First-principles data

Within DFT-PBEsol, a (010)-oriented CoMnB2 surface [Pmc2_1] (7.9 Å thick) is found to have a N(E) within ~0.2 eV of EF of 0.661 states/eV per atom, a spin polarization around the Fermi energy of -47.32 % and a highest spin magnetic moment among all atomic sites of 2.775 μB. Within PET-MAD-S 1.6+D3(BJ) (machine-learned potential), Sn3HfS5Se3 [Pm] is found to have an E_f of -0.82 eV atom⁻¹. Within DFT-PBEsol, rhodium substituting for molybdenum in scheelite-type MoBaO4 (substituted fraction x = 1/4) is found to have a total spin magnetic moment of the cell of 1 μB and a highest spin magnetic moment among all atomic sites of 0.364 μB. InAlGa3P3As2 [Cm] was studied in DFT-PBEsol, where its electron band mass equals 0.09 m₀. a (110)-oriented Ru3Ta5 surface [P4/mmm] (9.0 Å thick) was studied in DFT-PBEsol, where its γ_surf equals 2.60 J/m². a (100)-oriented PbCsBr3 surface [Cmcm] (6.7 Å thick) was studied in DFT-PBEsol, where its IP equals 4.51 eV. Experimentally, PbCsBr3 (Pnma) has an ionisation energy of 5.91 eV (film, UPS). Within PBEsol+DMFT, the (100) surface of TaVGe [P4/nmm] (5.4 Å film) is found to have a largest local d moment surviving at long times in the paramagnet of 0.670 μB, a largest instantaneous d-shell magnetic moment of 2.092 μB and a m*/m_band of 1.327. A neutral rhodium vacancy in Ga4PtRh [P4/mmm] (supercell of 48 atoms) was studied in HISS, where its N(E) within ~0.4 eV of EF equals 0.362 states/eV per atom. Within hybrid DFT (HSE06), epsilon-Al8Fe5 is found to have a N(E) within ~0.4 eV of EF of 0.293 states/eV per atom, a spin polarization around the Fermi energy of -10.03 % and a highest spin magnetic moment among all atomic sites of 2.843 μB. A neutral H interstitial in VNi14Ga [P4/mmm] (32-atom cell) was studied in DFT (r2SCAN) (remark: doubtful), where its N(E) within ~0.4 eV of EF equals 0.942 states/eV per atom, its spin polarization around the Fermi energy equals -61.59 %, its total spin magnetic moment of the cell equals 12.01 μB and its highest spin magnetic moment among all atomic sites equals 0.931 μB. Within hybrid DFT (HSE06), Sr3IrO6 [P21/c] (remark: not the ground state) is found to have a calculated width of the largest electronic gap close to EF of 1.683 eV, a calculated gap between the highest occupied and lowest unoccupied levels of 1.683 eV and a highest spin magnetic moment among all atomic sites of 1.475 μB. Tellurium substituting for selenium in VMo3S6Se2 [Imm2] (substituted fraction x = 1/4) was studied in r²SCAN+D3(BJ) (remark: doubtful), where its N(E) within ~0.4 eV of EF equals 0.322 states/eV per atom. GaAlLi2Se4 [Pc] was studied in DFT-PBEsol, where its direction-averaged hole mass mh (harmonic mean) equals 0.480 m₀. a (110)-oriented V2Sr2O7 surface [C2/m] (5.9 Å thick) was studied in hybrid DFT (HSE06), where its γ_surf equals 0.55 J/m². Within DFT (r2SCAN), the (001) surface of β-CsBiS2 [P21/c] (7.2 Å film) is found to have a γ_surf of 0.23 J/m². Na substituting for Nb in fergusonite YNbO4 [C2/c] (1 in 4) was studied in hybrid DFT (HSE06), where its calculated width of the largest electronic gap close to EF equals 2.812 eV, its calculated gap between the highest occupied and lowest unoccupied levels equals 2.812 eV, its total spin magnetic moment of the cell equals 4 μB and its highest spin magnetic moment among all atomic sites equals 0.847 μB. In experiments on YNbO4 (C2/c), the optical gap is 4.4 eV (at an unstated temperature, from Tauc plots of transmittance, on a single crystal).